| Compound | Space group | experiment | Method | Remark | Result |
|---|---|---|---|---|---|
| strontium hexaferrite | P6$_{3}$/mmc | - | PBE+D3 | D3 may have made this false | spin moment at the Fe site 3.54 μ_B; spin moment at the O site 0.38 μ_B |
| rhombohedral BiFeO3 | R3c | ordered moment 4.11 μB (rhombohedrally distorted perovskite, single crystal, for Fe) | optB86b-vdW | - | spin moment at the Fe site 3.45 μ_B |